| formula | space group | system | functional | remark | result | observed |
|---|---|---|---|---|---|---|
| InGa2Al3As6 | Cm, #8 | - | PET-MAD-S 1.6 (machine-learned potential) | - | formation energy from the elements -0.5 eV/atom | - |
| LiYSi2O6 | P4/mmm, #123 | at a pressure of 4 GPa | HSE06@PBE | - | theoretical minimum vertical band gap 7.540 eV | - |
| W3MoS2Se6 | Pm, #6 | -1.5% uniaxial strain parallel to [010] | PBE+D3(BJ) | - | a-axis length 5.637 Å; lattice constant b 3.200 Å; unit-cell parameter c 12.68 Å; density 8.604 g/cm³; average nearest-neighbour interatomic distance 2.465 Å; shortest W–neighbor distance in the first coordination shell 2.400 Å | - |
| NaBiH6 | R-3 | - | GGA-PBEsol | doubtful | density of states N(E) averaged over approximately EF ± 0.2 eV 0.075 states/eV per atom | - |
| Na2ZnSiO4 | Pc, #7 | under biaxial strain of +2.4% in the (001) plane | r²SCAN | - | volume per atom 13 Å³ per atom | unstrained Na2ZnSiO4 (Pc): volume = 12.51 Å³/atom (diffraction) |
| wurtzite AlSb | - | under biaxial strain of -2% in the (10-10) plane | GGA-PBE | - | lowest optical-branch frequency at the BZ center (negative for an imaginary mode) 41.90 cm-1 | - |
| NbTiAl10 | P312, #149 | - | GGA-PBE | - | theoretical band-gap energy 0.0 eV | - |
| Sr6Ru2ZnO12 | C2/m, #12 | under biaxial strain of +0.75% in the (001) plane | GGA-PBE | - | volume per atom 14 Å³ per atom | - |